Computed values

Compound	Symmetry	System	measured	Theory	Remark	Result
CdZn2S3	P3m1	-1.6% biaxial strain in the (0001) plane	-	PBE	-	average electron effective mass 0.16 m₀
AlB2-type zirconium boride	P6/mmm, no. 191	-	-	PBEsol	-	density of states within about 0.2 eV of the Fermi energy 0.104 states/eV per atom; directionally averaged bare plasma frequency 4.452 eV; ħω_p,ab 4.528 eV; intraband plasma frequency ω_p (E ∥ c) 4.295 eV; bulk resistivity × MFP, directional mean 22.80 10⁻¹⁶ Ω m²; basal-plane ρλ 21.99 10⁻¹⁶ Ω m²
BiIn2SbTe6	-	2D slab	-	PBEsol	doubtful	electron affinity (EA) 5.2 eV
Mg2Cd2S3Se	Cmmm, no. 65	-	-	PET-OMAD-S (machine-learned potential)	without LO-TO splitting	ω_max(Γ) 288 1/cm
B4NPSb2	R3m, no. 160	-	-	LAK	-	density of states within about 0.2 eV of the Fermi energy 0.077 states/eV per atom
PdPt2Ni2	Imm2	-	-	PBE	doubtful: it includes the strain energy of another functional's geometry	formation energy 0.0 eV/atom
γ-TiFeH2	Cmmm, no. 65	starting from the P2/m structure	-	MACE-MPA-0 (machine-learned potential)	not the ground state	formation energy -0.3 eV/atom
FeRh2Pd	P4mm, no. 99	-	-	PBE	-	V/N 14 Å^3/atom
CaAl2Si2	P-3m1, no. 164	+1% (0001) biaxial strain	-	PBE	without LO-TO splitting	ω_max(Γ) 362 1/cm
NbCo6Ge3Si3	P6mm, no. 183	+3% shear deformation between [0001] and [1-100]	-	PBE	-	density of states within about 0.4 eV of the Fermi energy 0.665 states/eV per atom
TiTaNbIr9	P4mm, no. 99	-	-	MACE-MPA-0 (machine-learned potential)	-	wavenumber of the lowest-lying optical phonon at the Brillouin zone centre (negative if imaginary) 81.56 1/cm
CuBiSe2	R3m, no. 160	-	CuBiSe2 (phase not stated): formation enthalpy = -0.2744 eV/atom (298 K, EMF)	PBEsol	-	formation energy -0.1 eV/atom
6R-plumbous iodide	-	-	volume = 41.84 Å³/atom (diffraction)	LDA	-	V/N 39 Å^3/atom
In3Ga2As2Sb3	R3m	on the lattice of In3Al2As2Sb3	-	PBE	-	mean NN distance 2.683 Å; mean Ga-site bond distance (CN = 4) 2.637 Å
GeSi5	P3m1, no. 156	under 2 GPa pressure	-	PBEsol	-	V/N 20 Å^3/atom
silicon(IV) oxide	P6_222, no. 180	-	-	LAK	doubtful: it includes the strain energy of another functional's geometry	relative energy E_rel (reference: P1 structure) -59.62 meV/atom
Li3Ag	Fm-3m, no. 225	-	-	PBEsol	-	wavenumber of the lowest-lying optical phonon at the Brillouin zone centre (negative if imaginary) 173.4 1/cm
carbon dioxide	P6_422, no. 181	-	-	r²SCAN	-	formation energy -0.7 eV/atom
CSi3	P-4m2	-	-	PBE	-	V/N 15 Å^3/atom
CaCdF4	R-3m, no. 166	+1.5% (10-10) biaxial strain	-	PBE	-	lattice parameter c 19.41 Å; ρ 4.485 g/cc; mean NN distance 2.356 Å; minimum distance from F to its nearest neighbors 2.352 Å; largest F–ligand distance in the first coordination shell 2.421 Å; strain perpendicular to the (10-10) plane -1.569 %
In2Ga3AlP6	Cm, no. 8	-	-	PBEsol	-	harmonic mean of the directional hole effective masses 0.256 m₀
rutile MgF2	P42/mnm	-1.5% uniaxial strain along [100]	-	SevenNet-0 (machine-learned potential)	-	wavenumber of the lowest-lying optical phonon at the Brillouin zone centre (negative if imaginary) 98.30 1/cm
Zn5S2SeTe2	C222	-	-	Stillinger-Weber (force field)	-	G_Hill 30.85 GPa; aggregate Young's modulus Y (VRH) 82.19 GPa; maximum zone-centre vibrational frequency of the computational cell 431.7 1/cm; total-energy difference E − E(ordered Imm2) 1.008 meV/atom
ZrGe2Si3N8	C2, no. 5	-	-	PBEsol	-	bulk modulus 187 GPa
silver chromium disulfide	R3m, no. 160	-	volume = 17.93 Å³/atom (4 K, diffraction)	PBE	-	V/N 18 Å^3/atom
AgTaO3	Pm-3m	+4.5% biaxial strain in the (001) plane	unstrained AgTaO3 (R3c): volume = 12.10 Å³/atom (diffraction)	PET-OMat-S (machine-learned potential)	-	V/N 14 Å^3/atom
InGaSe2	I4/mcm, no. 140	-	-	LDA	-	V/N 24 Å^3/atom
zinc-blende gallium mononitride	-	+2.4% (110) biaxial strain, out-of-plane dimension fixed	-	PET-OMat-S (machine-learned potential)	-	energy relative to the unstrained structure 16.69 meV/atom; mean in-plane normal stress in the tension-positive convention 8.953 GPa
Zn5S4Se	I-4m2, no. 119	-	-	PBEsol	-	calculated band gap 1.8 eV
Si5GeN8	Pm, no. 6	-2.4% (100) biaxial strain, out-of-plane dimension fixed	-	PBEsol	-	harmonic mean of the directional hole effective masses 1.094 m₀; energy relative to the unstrained structure 23.11 meV/atom; mean in-plane normal stress in the tension-positive convention -14.79 GPa
Mo2Se3Te	P3m1, no. 156	-2.4% (0001) biaxial strain	-	PBE+D3(BJ)	-	V/N 20 Å^3/atom
ilmenite-type zinc metagermanate	R-3, no. 148	-	-	MACE-MPA-0 (machine-learned potential)	-	V/N 10 Å^3/atom